Simulation summary

formula & space group & functional & elastic constant C33 [GPa] & elastic constant C44 [GPa] & elastic constant C66 [GPa] & experimental value \\
\hline
bixbyite Lu₂O₃ & - & r²SCAN0 & 257 & 87.7 & 87.7 & - \\
Sr & Fm3̄m & rev-vdW-DF2 & 15.3 & 15.3 & 15.3 & C44 9.9 GPa (from measured phonon spectra) \\
iron pyrite (FeS₂) & - & vdW-DF-cx & 439 & 121 & 121 & C44 109.4 GPa (cubic, single crystal) \\
α-Fe₂O₃ & - & AM05 & 272 & 69.8 & 77.5 & C33 299.2 GPa (single crystal, 298 K, ultrasonic), C44 85.69 GPa (hematite, single crystal, 298 K), C66 93.5 GPa (hematite, single crystal) \\
zircon ErVO₄ & - & BEEF-vdW & 296 & 45.5 & 22.0 & C33 313 GPa (Brillouin scattering), C44 50.1 GPa (Brillouin scattering), C66 17.7 GPa (Brillouin scattering) \\
CeRu2Si2 & I4/mmm & vdW-DF-cx & 242 & 75.2 & 120 & C33 121.5 GPa (tetragonal ThCr2Si2-type, 300 K, elastic constants reported in earlier work) \\
GdFe₃(BO₃)₄ & R32 & BEEF-vdW & 181 & 39.8 & 58.7 & - \\
zircon GdVO₄ & - & vdW-DF3-opt2 & 297 & 42.9 & 13.6 & - \\
diaspore (AlO(OH)) & - & r²SCAN+D3 & 268 & 101 & 135 & - \\
alunite (KAl₃(SO₄)₂(OH)₆) & - & r²SCAN+D4 & 76.6 & 49.2 & 73.8 & - \\
Pb₅Ge₃O₁₁ & P3 & r²SCAN & 85.7 & 20.3 & 21.4 & C33 94.2 GPa (298 K, ultrasonic), C44 22.4 GPa (298 K, ultrasonic pulse superposition), C66 21.3 GPa (298 K, ultrasonic pulse superposition) \\
TiFe & Pm-3m & GGA-PBEsol & 418 & 78.2 & 78.2 & C44 74.9 GPa (B2 (CsCl type), ultrasonic resonance and velocity) \\